Calculated properties

| crystal | space group | method | remark | atomic volume [Å³ per atom] | measured |
|---|---|---|---|---|---|
| Cd₄Mg₃ZnS₂Te₆ | Cm | PET-OMat-S (machine-learned potential) | - | 31.8 | - |
| InGa2N2As | Imm2 | MACE-MPA-0 (machine-learned potential) | doubtful: it relaxed to a cell whose proportions differ from the given one's by over 8% | 16.4 | - |
| ZrCoGe | P4/nmm | PBEsol | - | 15.2 | - |
| Ir₃Zn₇ | C2/m | SevenNet-l3i5 (machine-learned potential) | - | 14.4 | - |
| Ir₅ZnAl₄ | P4/mmm | PBEsol | - | 13.3 | - |
| Ni₂CuSn | Pmmm | r2SCAN | - | 13.0 | Ni2CuSn (Fm-3m): volume 13.05 Å³/atom (diffraction) |
| Ta2Ti5WMo4 | I4/mmm | HSE06 | - | 16.2 | - |
| Rb2MgClBr3 | Immm | HSE06 | - | 33.0 | - |
| Sc3Mn2IrSnGe2 | Amm2 | PET-OMat-S (machine-learned potential) | - | 17.8 | - |
| W4MoS7Se3 | Cm | rVV10 | - | 19.5 | - |
| TiTa₂Si₄Ge₂ | P1 | PBEsol | - | 14.6 | - |
| BaGa2Si2 | Cmcm | r2SCAN | - | 22.9 | - |